Simulation summary

DFT-r2SCAN predicts that θ-Ni2Si (space group P63/mmc) has a mass density of 7.558 g/cm^3, a ⟨dNN⟩ of 2.311 Å, a lattice parameter a of 3.872 Å, a c of 4.923 Å and a mean first-shell distance at the Ni site of 2.485 Å. When it is measured, the density is 7.88 g/cm³ (θ, hexagonal, X-ray) and a = 3.797, c = 4.898 Å (NiAs type).
rSCAN predicts that C4H4Cl2 (space group P-1) (at a pressure of 1.5 GPa) has a me* of 1.09 m_0.
DFT-PBEsol predicts that Fe2Co5Ni (space group I4/mmm) has a mean density of states in a window of roughly ±0.2 eV centred on EF of 1.028 states/eV per atom, a spin polarisation in the vicinity of the Fermi level of -55.92 %, a highest spin magnetic moment among all atomic sites of 2.540 μ_B, a magnetocrystalline anisotropy energy (positive for an easy axis) of -0.008 meV atom⁻¹, a K_MCA (> 0 for an easy axis) of -0.128 MJ/m³ and a local orbital moment on the most magnetic species of 0.047 μ_B.
DFT-PBEsol predicts that AgF2 (space group Immm) has a mean density of states in a window of roughly ±0.2 eV centred on EF of 0.597 states/eV per atom and an average electron speed at the Fermi level of 1.925 10⁵ m/s.
PBEsol+DMFT predicts that Hf5MoCo4 (space group P4/mmm) (+1.5% shear strain between [100] and [001]) has a max. long-lived d moment (PM state) of 0.514 μ_B, a largest equal-time local magnetic moment of any d shell of 1.746 μ_B and an effective mass enhancement of 1.632.
revM11 predicts that SrMgSi (space group Pnma) (+2% uniaxial strain along [100], other dimensions held) has a computed energy band gap of 4.40 eV.
HSE06+D3 predicts that nitrosyl chloride (NOCl) (space group Pnma) (at a pressure of 3 GPa) has a lattice parameter a of 4.942 Å, a b-axis lattice constant of 3.473 Å, a c of 11.22 Å, a mass density of 2.258 g/cm^3, a ⟨dNN⟩ of 1.547 Å and a shortest O–neighbor distance in the first coordination shell of 1.114 Å.
mBEEF gives Ta2FeSi2 (space group P4/mbm) (at a pressure of 4 GPa) a volume per atom of 13.5 Å^3/atom.
DFT-r2SCAN predicts that NiSiP2 (space group Ima2) has a mass density of 3.688 g/cm^3, a ⟨dNN⟩ of 2.186 Å, a lattice parameter a of 7.209 Å, a b-axis lattice constant of 7.428 Å and a c of 10.01 Å.
DFT-r2SCAN predicts that Hf4MoSi3C8 (space group P3m1) has a volume per atom of 13.4 Å^3/atom.
GLLB-SC gives Te2SeSO8 (space group Cm) a computed direct band gap of 5.130 eV.
DFT-r2SCAN predicts that La2Co2Si (space group R-3m) has a lattice parameter a of 3.930 Å, a c of 26.18 Å, a mass density of 6.026 g/cm^3 and a ⟨dNN⟩ of 2.552 Å.
DFT-HSE06 gives NaIn4I5 (space group R-3m) (+3.6% biaxial strain in the (0001) plane) a volume per atom of 42.8 Å^3/atom.
MACE-MPA-0 (machine-learned potential) predicts that K2SiAsP (space group Ima2) (-2.4% [001] uniaxial strain) has a volume per atom of 28.4 Å^3/atom.
DFT-HSE06 predicts that SrHgGeSe4 (space group Ama2) (at a pressure of 1 GPa) has a computed direct band gap of 2.028 eV. Experimentally, SrHgGeSe4 (Ama2) at ambient pressure has a band gap of 2.42 eV (powder).
PET-MAD-S 1.6+D3(BJ) (machine-learned potential) predicts that Ba3As2S8 (space group P-3m1) has a heat of formation of -1.42 eV per atom.